We ran HSE06+D3 on SeTe2 (P1) (-0.5% biaxial strain in the (001) plane) and found that its atomic volume is 32.2 A^3/atom.
We ran MACE-MPA-0 (machine-learned potential) on Co₂AgSi₂ (P4/mbm) and found that its modulus of rigidity (Hill average) is 59.43 GPa, its VRH-averaged elastic modulus E is 161.7 GPa, its elastic stiffness c11 is 269.8 GPa, its elastic stiffness c12 is 170.6 GPa, its elastic stiffness c13 is 118.0 GPa and its elastic stiffness c33 is 392.8 GPa.
We ran r²SCAN+D3(BJ) on MgCdVO4 (Cm) and found that its net spin moment is 0.14 μB per atom.
When ruthenium diselenide (RuSe₂) (C2/m) (+2.4% [001]/[010] shear strain) is calculated with rVV10, the strain energy E_s is 2.286 meV atom⁻¹ and the shearing stress (τ) is 1.444 GPa.
When SnGeSi (C2/m) (-2.4% (100) biaxial strain, out-of-plane dimension fixed) is calculated with HSE06, the calculated smallest valence-to-conduction band gap at the same k-point is 0.899 eV, the strain energy E_s is 16.25 meV atom⁻¹ and the avg. in-plane stress (+ = tension) is -4.485 GPa.
When ordered CdS₀.₂Te₀.₄Se₀.₄ (P1) is calculated with BEEF-vdW, the electron effective mass m* is 0.06 mₑ.
We ran PBEsol on Y₃Rh₂Ag (P4/mmm) (fixed Sc₃Rh₂Ag cell) and found that its near-Fermi-level density of states (DOS, window half-width ≈ 0.2 eV) is 0.570 states/eV per atom, its isotropically averaged Drude plasma energy is 5.170 eV, its basal-plane Drude plasma energy ħω_p is 5.475 eV, its intraband plasma frequency ω_p (E ∥ c) is 4.496 eV, its directionally averaged resistivity–mean free path product is 10.83 10⁻¹⁶ Ω m² and its basal-plane ρλ is 9.262 10⁻¹⁶ Ω m².
When ScTiCo₄ (F-43m) (fixed ScHfCo₄ cell) is calculated with WC, the near-Fermi-level density of states (DOS, window half-width ≈ 0.2 eV) is 1.347 states/eV per atom, the spin polarization near the Fermi level is -31.77 % and the highest spin moment of any atom is 0.772 Bohr magnetons.
We ran HSE06 on B19 MoIr (biaxially strained by -1% in the (001) plane) (remark: without LO-TO splitting) and found that its highest optical phonon frequency at Γ is 228 cm^-1.
When La2AgAu (Amm2) is calculated with BEEF-vdW, the near-Fermi-level density of states (DOS, window half-width ≈ 0.2 eV) is 1.011 states/eV per atom and the ⟨v_F⟩ is 2.916 10⁵ m/s.
We ran HISS on BaScP (P4/nmm) and found that its near-Fermi-level density of states (DOS, window half-width ≈ 0.4 eV) is 0.464 states/eV per atom.
When Ca₂SbBr (P4/mmm) is calculated with PBEsol, the elastic stiffness c44 is 15.96 GPa, the Voigt-Reuss-Hill Poisson ratio ν_VRH is 0.245, the longitudinal acoustic velocity (polycrystalline average) is 4.074 km s⁻¹, the polycrystalline transverse sound velocity is 2.368 km s⁻¹ and the elastic Debye temperature θ_D is 252.6 K.
When SrTiPd₂Al (I-4m2) is calculated with MACE-MPA-0 (machine-learned potential), the modulus of rigidity (Hill average) is 24.65 GPa, the VRH-averaged elastic modulus E is 65.68 GPa, the elastic stiffness c11 is 96.07 GPa, the elastic stiffness c12 is 53.24 GPa, the elastic stiffness c13 is 53.46 GPa and the elastic stiffness c33 is 77.66 GPa.
When 1T-tantalum(IV) sulfide is calculated with optB88-vdW (remark: without LO-TO splitting), the highest optical phonon frequency at Γ is 367 cm^-1. Measurements on TaS2 (2H, P63/mmc) find a highest zone-centre phonon of 400 cm⁻¹ (Raman spectroscopy).
When ordered Mg₀.₂₅Hg₀.₂₅Zn₀.₅Se (P-4m2) (biaxially strained by -1.5% in the (001) plane) is calculated with r²SCAN+SOC, the atomic volume is 24.9 A^3/atom.
When In₂GeBi₂ (C2/m) is calculated with r²SCAN, the wavenumber of the lowest-lying optical phonon at the Brillouin zone centre (negative if imaginary) is 14.54 cm^-1.
When Mg2RhIn3 (R-3m) is calculated with PET-MAD-S 1.6 (machine-learned potential), the atomic volume is 20.8 A^3/atom.
We ran r²SCAN on ordered Ti₀.₅Zr₀.₅TaN₂ (Pmm2) and found that its near-Fermi-level density of states (DOS, window half-width ≈ 0.2 eV) is 0.345 states/eV per atom.
We ran HSE06 on MgY2ScO (P4/mmm) (remark: without LO-TO splitting) and found that its highest optical phonon frequency at Γ is 360 cm^-1.
When Ba2SrCaC4O12 (Pm) is calculated with SevenNet-l3i5+D3(BJ) (machine-learned potential), the atomic volume is 14.2 A^3/atom.
When LiZrSe₂ (P-3m1) (uniaxially strained by +0.75% along [0001]) is calculated with HSEsol, the wavenumber of the lowest-lying optical phonon at the Brillouin zone centre (negative if imaginary) is 148.8 cm^-1.
When tricalcium silicate (Ca₃SiO₅) (P-43m) is calculated with GW (G0W0@HSE06), the calculated band gap is 5.80 eV.
We ran PBEsol on Pt₄Au (R-3m) (remark: without LO-TO splitting) and found that its highest optical phonon frequency at Γ is 185 cm^-1.
We ran r²SCAN on Cu₂MgSiSe₂Te₂ (C2) and found that its atomic volume is 24.7 A^3/atom.
We ran PBEsol on Sn3HfO8 (Cmmm) and found that its wavenumber of the lowest-lying optical phonon at the Brillouin zone centre (negative if imaginary) is 93.78 cm^-1, its orientation-averaged phonon thermal conductivity at 300 K is 24.43 W/m-K and its isotopically pure lattice thermal conductivity κ_pure at 300 K, averaged over x, y and z is 25.08 W/m-K.
We ran HSE06 on Ca₂LaTaO₆ (R-3) and found that its calculated band gap is 5.37 eV.
We ran MACE-MPA-0 (machine-learned potential) on Ba₂AsI (R3m) (remark: without LO-TO splitting) and found that its highest optical phonon frequency at Γ is 126 cm^-1.
When Pd₆CuAu₂Zn₃ (Cmmm) (under an applied pressure of 5 GPa) is calculated with r²SCAN, the wavenumber of the lowest-lying optical phonon at the Brillouin zone centre (negative if imaginary) is 76.15 cm^-1.
We ran LDA on CuInSiS4 (I-4) (-1% biaxial strain in the (001) plane) and found that its calculated band gap is 1.42 eV.
When Li₅PS (P4/mmm) is calculated with evGW@r²SCAN, the calculated band gap is 3.01 eV.
We ran HSE06 on Heusler Rh₂CuSn (remark: doubtful: it includes the strain energy of another functional's geometry) and found that its formation energy per atom is -0.54 eV per atom.
We ran PET-OMat-S (machine-learned potential) on Ti₂WB₆ (R-3m) and found that its formation energy per atom is -0.78 eV per atom.